First-principles data

Crystal  Space group  System  experiment  Theory  Remark  Result
brookite (titania)  -  under uniaxial strain of -1% in the [001] direction  unstrained TiO2 (Pbca): volume = 10.72 Å³/atom (diffraction)  GFN1-xTB (tight binding)  -  mean atomic volume 9.6 Å^3/atom
rhombohedral Hf5CN4  R-3m  -2.4% isotropic strain within the (0001) plane  -  DFT-r2SCAN  -  electronic DOS in a window of about ±0.2 eV centered on the Fermi energy 0.251 states/eV per atom
β-H2NiO2  -  pressure: 0.5 GPa  -  r²SCAN+rVV10  -  (V − V_0)/V_0 -0.709 %
CdMgSSe  R3m  -  -  PW91  -  mean atomic volume 26.4 Å^3/atom
rhombohedral Cd4BeTe5 (cadmium beryllium telluride)  R3m  -  -  AM05  doubtful: it includes the strain energy of another functional's geometry  formation energy per atom -0.33 eV atom⁻¹
Sr2InNbS6  Pmm2  -  -  DFT-PBEsol  -  mean atomic volume 25.1 Å^3/atom
Na2TaNbO6  Pmm2  -  -  DFT-PBEsol  -  mean atomic volume 12.3 Å^3/atom
hexagonal LuRu3B2 (lutetium ruthenium boride)  P6/mmm  -1.5% isotropic strain within the (0001) plane  -  DFT (LDA)  -  electronic DOS in a window of about ±0.2 eV centered on the Fermi energy 0.602 states/eV per atom
rhombohedral Sn3Si3N8  R3  -  -  DFT-PBEsol  -  formation energy per atom -0.35 eV atom⁻¹
rhombohedral LaAlSe3 (lanthanum aluminum selenide)  R-3c  -  -  PET-MAD-S 1.6 (machine-learned potential)  -  mean atomic volume 23.9 Å^3/atom
rhombohedral B2NP  R3m  -1.6% isotropic strain within the (0001) plane  -  DFT-PBEsol  -  mean atomic volume 8.5 Å^3/atom
trigonal Zn2SeTe  P3m1  shear strain of +1.5% between the [11-20] and [1-100] directions  unstrained ZnSe0.5Te0.5 (alloy, F-43m): band gap = 2.12 eV  HSE06@PBE  -  theoretical min. direct gap 1.171 eV
rock salt tin(II) telluride  -  -  zone-centre TO phonon = 3.2 meV (rock salt, 4 K)  DFT (LDA)  without LO-TO splitting  highest optical phonon frequency at Γ 32 cm-1
wurtzite AlP  P63mc  +2% biaxial strain in the (0001) plane, other dimensions held  -  DFT-r2SCAN  without LO-TO splitting  highest optical phonon frequency at Γ 419 cm-1
orthorhombic Zn3PAs  Pmm2  -  -  MACE-MPA-0 (machine-learned potential)  -  lowest zone-center optical phonon frequency (negative if imaginary) 42.77 cm-1
NbMoTe4 (niobium molybdenum telluride)  -  two-dimensional crystal  -  DFT-PBEsol  -  work function 4.86 eV